Ba$_{2}$GaAl$_{3}$Si$_{4}$ in P$\bar{4}$m2 by r2SCAN => calculated band gap 0.0 eV
CsScHfO$_{4}$ in P$\bar{1}$ by HSE06 => calculated band gap 5.5 eV
Sr$_{5}$AuBi$_{3}$ in P6$_{3}$/mcm by HSE06 => calculated band gap 0.0 eV
tetragonal Ag2PbSiS4 in I-42m by HSE06 => calculated band gap 1.4 eV [measured: Ag2PbSiS4 (orthorhombic): band gap = 1.87 eV]
Li$_{3}$LuBi$_{2}$ in I$\bar{4}$2d by HSE06 => calculated band gap 1.7 eV
MgZn$_{3}$S$_{4}$ in P$\bar{4}$3m by r2SCANh => calculated band gap 3.6 eV [measured: Zn0.75Mg0.25S (alloy, P63mc): band gap = 3.95 eV (film, 300 K, optical transmission)]
Sr(OH)F·2H2O in Cmc21 by r2SCAN+rVV10 => calculated band gap 5.8 eV
MgTa$_{2}$S$_{4}$ in C2/m by HSE06 => calculated band gap 0.0 eV
MgSO4·H2O in C2/c by PBE => calculated band gap 5.5 eV
Na3Hg in Fm-3m by r2SCAN => calculated band gap 0.0 eV
YHf$_{2}$O$_{5}$F in Pc by HSE06 => calculated band gap 5.7 eV
Co$_{2}$O(PO$_{4}$) in Imma by r2SCAN+U => calculated band gap 0.3 eV